DFT results

| formula | space group | functional | result | lab value |
|---|---|---|---|---|
| monoclinic KOH | No. 14 | B3LYP | volume 14.8 Å³ per atom | volume 14.04 Å³/atom (diffraction) |
| chalcopyrite TlCuSe2 | - | rVV10 | formation energy -0.18 eV per atom | formation enthalpy -98 kJ/mol, or -0.254 eV per atom (at 298 K, by electromotive force measurements) |